{"compound": "monoclinic ordered Cs0.5K0.5NaTe0.75Se0.25", "space_group": "Pm", "method": "GW (G0W0 from PBEsol)", "theoretical band gap [eV]": 3.10}
{"compound": "AuCu4", "space_group": "I4/mmm", "system": "(110) surface, 3.8 Å film", "method": "OFR2", "theoretical band gap [eV]": 0.00}
{"compound": "CaMnFeSi2", "space_group": "I-4m2", "system": "Ge substituting for Si, 25% Ge", "method": "DFT (r2SCAN)", "lattice constant a [Å]": 3.884, "lattice constant c [Å]": 10.69, "mean distance from the doped site to its 5 nearest neighbours [Å]": 2.471, "change in volume per atom [%]": 1.969}
{"compound": "cubic IrSn2", "space_group": "Fm-3m", "system": "Rh at the Ir position, 1 of 8 replaced", "method": "DFT-PBEsol", "density of states within about 0.4 eV of the Fermi level [states/eV per atom]": 0.439}
{"compound": "tetragonal Sn3PbSSe2Te", "space_group": "I4/mmm", "method": "PET-MAD-S 1.6 (machine-learned potential)", "volume [Å³ per atom]": 28.7}
{"compound": "monoclinic Na2HgF4", "space_group": "C2/m", "method": "DFT-PBEsol", "lowest optical phonon at the zone centre (negative if imaginary) [cm⁻¹]": 67.38, "mean electronic relative permittivity": 2.382, "long-wavelength refractive index (mean over directions)": 1.543}
{"compound": "zinc blende manganese(II) telluride", "method": "hybrid DFT (HSE06)", "shear modulus (Hill average) [GPa]": 12.76, "Young's modulus (Hill average) [GPa]": 34.67, "elastic constant C11 [GPa]": 51.23, "elastic constant C12 [GPa]": 35.35, "elastic constant C44 [GPa]": 17.55, "largest spin moment on one atom [μB]": 4.717, "measured": "MnTe (F-43m): Young's modulus 34 GPa (film, nanoindentation on the), C11 50 GPa (film, Brillouin light scattering), C12 31 GPa (film, Brillouin light scattering), C44 14.7 GPa (film, Brillouin light scattering); MnTe (NiAs type, P63/mmc): ordered moment 5 μB (for Mn)"}
{"compound": "stibnite antimony sulfide", "system": "Si at the Sb position (3-fold site), 1 of 16 replaced", "method": "HSE06+D3(BJ)", "remark": "doubtful: it includes the strain energy of another functional's geometry", "substitution energy [eV]": 0.48}